trigonal SnPb2SeTe2(10-10) surface in P-3m1, trigonal, 7.7-Å-thick slab; HSE06; theoretical direct gap E_g,dir 1.116 eV
hexagonal NaSrAs(10-10) surface in P-62m, hexagonal, 6.7-Å-thick slab; WC; theoretical direct gap E_g,dir 0.493 eV
β-potassium bismuth sulfide(11-20) surface, 6.2-Å-thick slab; WC; theoretical direct gap E_g,dir 0.882 eV; vs experiment: bulk KBiS2 (alloy, Fm-3m): band gap = 1.23 eV (diffuse reflectance)
ordered Mg0.5Cd0.5S, thin (11-20)-oriented layer, approx. thickness: 8 Å, orientation: {110} (parent cubic basis), substitution: Se for outermost S; HSE06@PBE; theoretical direct gap E_g,dir 2.962 eV
MgSnO2 in P21/m; HSE06@PBE; theoretical direct gap E_g,dir 3.208 eV
orthorhombic ordered Si0.5Ge0.5 in Pnma, orthorhombic; PBE; theoretical direct gap E_g,dir 0.267 eV
orthorhombic InAl2SbAs2(100) surface in Imm2, orthorhombic, 4.2-Å-thick slab; HSE06; theoretical direct gap E_g,dir 2.239 eV
orthorhombic InGaAlAs3 in Imm2, orthorhombic; HSEsol; theoretical direct gap E_g,dir 1.242 eV
Ge2N2O in Cc, (010) surface, 10.8 Å film; PBE; theoretical direct gap E_g,dir 1.927 eV
rhombohedral boron phosphide(11-20) surface in R-3m, rhombohedral, 8.1-Å-thick slab; HSE06; theoretical direct gap E_g,dir 1.209 eV; vs experiment: BP (F-43m): smallest direct gap = 4.25 eV (film, photo- and electroreflectance)
ZnPS3 in C2/m, sheet, 2 layers; PBE+D3(BJ); theoretical direct gap E_g,dir 2.396 eV
trigonal InGa2SbAs2(11-20) surface in P3m1, trigonal, 6.4-Å-thick slab; PBE; theoretical direct gap E_g,dir 0.604 eV
rhombohedral HfTiCo2Sb2(11-20) surface in R3m, rhombohedral, 8.4-Å-thick slab; r²SCAN; theoretical direct gap E_g,dir 0.344 eV
rhombohedral Cd4SSeTe2(11-20) surface in R3m, rhombohedral, 4.4-Å-thick slab; PBEsol; theoretical direct gap E_g,dir 1.978 eV
monoclinic WMoS3Se in Pm, monoclinic; r2SCAN+rVV10; theoretical direct gap E_g,dir 1.678 eV
orthorhombic antimony trisulfide in Pnma, orthorhombic; LDA; theoretical direct gap E_g,dir 1.113 eV; vs experiment: smallest direct gap = 1.72 eV (single crystal, direct, optical absorption)
alpha-MgH2 in P42/mnm, (100) surface, 20.1 Å film; HSE06; theoretical direct gap E_g,dir 4.691 eV
tetragonal Sc3InAlN5(110) surface in I4mm, tetragonal, 4.4-Å-thick slab; LDA; theoretical direct gap E_g,dir 0.680 eV
monoclinic AgBi2S3Br(010) surface in P21/m, monoclinic, 4.0-Å-thick slab; PBEsol; theoretical direct gap E_g,dir 1.444 eV
trigonal PtSeTe(11-20) surface in P3m1, trigonal, 3.9-Å-thick slab; PBE; theoretical direct gap E_g,dir 0.852 eV
monoclinic SnBeS2 in Cm, monoclinic, two-dimensional crystal, thickness of 3 layers; HSE06@PBE; theoretical direct gap E_g,dir 3.012 eV
rhombohedral PbBrI in R3m, rhombohedral, two-dimensional crystal, 1 ML; PBE; theoretical direct gap E_g,dir 3.069 eV
tetragonal BeZnO2(110) surface in I-42d, tetragonal, 9.0-Å-thick slab; HSE06@PBE; theoretical direct gap E_g,dir 4.701 eV
r-boron nitride, two-dimensional crystal, 1 ML; rVV10; theoretical direct gap E_g,dir 4.712 eV; vs experiment: BN (hexagonal (layered), P63/mmc): smallest direct gap = 6.42 eV (film, 300 K, photocurrent excitation spectroscopy)